[PET-OMat-S (machine-learned potential)] Ca4As2HI (R-3m): mean atomic volume = 26.9 A^3/atom
[SOGGA] L12 TiCo3 (Pm-3m), +0.75% biaxial strain in the (001) plane: mean atomic volume = 11.1 A^3/atom; vs observed: unstrained TiCo3 (Pm-3m): volume = 11.80 Å³/atom (diffraction)
[DFT-r2SCAN] BaWSe₄ (I4₁/amd, tetragonal), -1% biaxial strain in the (001) plane: mean atomic volume = 36.0 A^3/atom
[MEAM (force field)] aluminium nitride (P4₂/mnm, tetragonal), -1% biaxial strain in the (110) plane (remark: doubtful: it relaxed to a cell whose proportions differ from the given one's by over 8%): mean atomic volume = 10.7 A^3/atom; vs observed: unstrained AlN (P63mc): volume = 10.43 Å³/atom (diffraction)
[DFT-r2SCAN] MoIr₃ (Pm3̄m, cubic): mean atomic volume = 14.4 A^3/atom; vs observed: MoIr3 (P63/mmc): volume = 14.29 Å³/atom (diffraction)
[DFT-PBEsol] TiWN₂ (Pmm2, orthorhombic): mean atomic volume = 9.7 A^3/atom
[r2SCAN+rVV10] TiSnS₄ (P3m1, trigonal): mean atomic volume = 21.5 A^3/atom
[DFT-HSE06] Ba₃SrTa₂O₉ (P3̄m1, trigonal): mean atomic volume = 15.6 A^3/atom; vs observed: Ba3SrTa2O9 (P63/mmc): volume = 16.34 Å³/atom (diffraction)